formula, space group, system, theory, remark, result, experimental value
ScInAlN3, P3m1, +0.5% (0001) biaxial strain, WC, -, volume 10.8 Å³ per atom, -
RbAlSiO4, P6_3, uniaxially strained by -3% along [11-20], PET-OMAD-S+D3(BJ) (machine-learned potential), -, volume 14.5 Å³ per atom, -
ordered SnS0.5Se0.5, R-3m, R-3m atomic arrangement with 12% mixed pairs, PBEsol, -, volume 25.0 Å³ per atom, -
LaFeAl2O6, I-42m, -, HSE06, not the ground state, calculated band gap 2.40 eV, -
BiTlCo2O6, P4mm, -, PBE+U, -, volume 13.5 Å³ per atom, -
Pb3Se2Te, C2/m, +1% (001) biaxial strain, LDA, -, "energy relative to the unstrained cell 1.591 meV/atom; mean in-plane stress, positive in tension 0.863 GPa", -
ordered W0.125Mo0.875N, P-6m2, uniaxially strained by -2% along [1-100], MACE-MPA-0 (machine-learned potential), -, volume 9.8 Å³ per atom, -
δ-MoN, P63mc, -, MACE-MPA-0 (machine-learned potential), -, volume 9.9 Å³ per atom, volume 10.01 Å³/atom (diffraction)
AgSn, P3m1, -, r²SCAN, doubtful, density of states within about 0.2 eV of the Fermi level 0.325 states/eV per atom, -
Co3Te4, Fd-3m, -, r²SCAN, doubtful, spin polarisation near the Fermi level -34.00 %; largest spin moment on one atom 1.390 μB, -
RbNaO8Br2, R3m, -, PBE+D3(BJ), -, calculated band gap 2.23 eV, -
TlAlAs2, P4/mmm, at 4.5 GPa, PBEsol, -, lattice constant a 3.443 Å; lattice constant c 6.669 Å; density 8.006 g/cm³; mean distance to the nearest neighbour 2.748 Å; shortest distance from Al to its first shell of neighbours 2.743 Å; longest distance from Al to its first shell of neighbours 2.743 Å, -
Al2PAs, R3m, +3% uniaxial strain along [0001], PBE, -, electron effective mass 0.33 electron masses, -
Zn2Cd3Sn3O8, P4mm, -, PBE+D3(BJ), -, formation energy -0.98 eV per atom, -
SbFeCTe, Pmn21, -, PBEsol, -, volume 18.7 Å³ per atom, -
silver(I) sulfide, Pn-3m, -, PBE+D3, doubtful: it includes the strain energy of another functional's geometry, formation energy -0.04 eV per atom, Ag2S (α): formation enthalpy -32 kJ/mol (298 K)
PbCd3Se4, Cm, -1.2% (100) biaxial strain, PET-OMat-S+D3(BJ) (machine-learned potential), -, "energy relative to the unstrained cell 1.682 meV/atom; mean in-plane stress, positive in tension -0.768 GPa", -
Ca2Fe2OS2F2, I4/mmm, -, rSCAN, doubtful: it includes the strain energy of another functional's geometry, formation energy -2.32 eV per atom, -
Ce2O2S, P-3m1, -, PBE, -, magnetic moment 0.40 μB per atom, -
ordered Zr0.5Ti0.5S2, P-4m2, pressurized to 12 GPa, HSE06+D3(BJ), -, calculated smallest direct gap 1.073 eV, -
Ge2SiN4, R3m, +1.5% (0001) biaxial strain, r²SCAN, -, hole mass (harmonic mean over directions) 0.691 m_e, -
ordered Sn0.25Si0.75O2, C2/m, -, revTPSS, -, formation energy -2.42 eV per atom, -
InAlAsBi, P3m1, -, PET-MAD-S 1.6 (machine-learned potential), -, formation energy -0.21 eV per atom, -
VNbO4, I-4m2, +1% (001) biaxial strain, PBE, -, density of states within about 0.2 eV of the Fermi level 0.607 states/eV per atom; spin polarisation near the Fermi level 90.80 %; largest spin moment on one atom 1.633 μB, -